{"formula": "MgSnSi2O6", "sg": "C2/c", "xc": "MACE-MPA-0 (machine-learned potential)", "volume [Å³ per atom]": 12.1}
{"formula": "CoPd", "sg": "No. 227", "xc": "PET-OMat-S (machine-learned potential)", "volume [Å³ per atom]": 13.4}
{"formula": "TaWS2Se2", "sg": "P-6m2", "xc": "PBE+D3(BJ)", "volume [Å³ per atom]": 19.3}
{"formula": "HfZrS4", "sg": "Cmmm", "xc": "DFT (PBE)", "volume [Å³ per atom]": 23.2}
{"formula": "GeSe2O6", "sg": "No. 14", "xc": "PET-OMAD-S (machine-learned potential)", "volume [Å³ per atom]": 14.0}
{"formula": "ScAg2Al", "sg": "No. 225", "xc": "PET-OMat-S (machine-learned potential)", "volume [Å³ per atom]": 18.0, "experiment": "volume 17.68 Å³/atom (diffraction)"}
{"formula": "InSbSeTe2", "sg": "No. 160", "xc": "vdW-DF-C09", "volume [Å³ per atom]": 29.8}
{"formula": "LuScAu2Sn2", "sg": "No. 115", "xc": "PET-OMAD-S (machine-learned potential)", "volume [Å³ per atom]": 22.8}
{"formula": "SiGe", "sg": "Amm2", "xc": "MACE-MPA-0 (machine-learned potential)", "volume [Å³ per atom]": 21.7}
{"formula": "MgScGaO4", "sg": "R3m", "xc": "MACE-MPA-0 (machine-learned potential)", "volume [Å³ per atom]": 11.6}
{"formula": "CoCu", "sg": "C2/m", "xc": "PET-OMat-S (machine-learned potential)", "volume [Å³ per atom]": 11.4}
{"formula": "TaMoN2", "sg": "P-3m1", "xc": "PET-OMat-S (machine-learned potential)", "volume [Å³ per atom]": 10.5}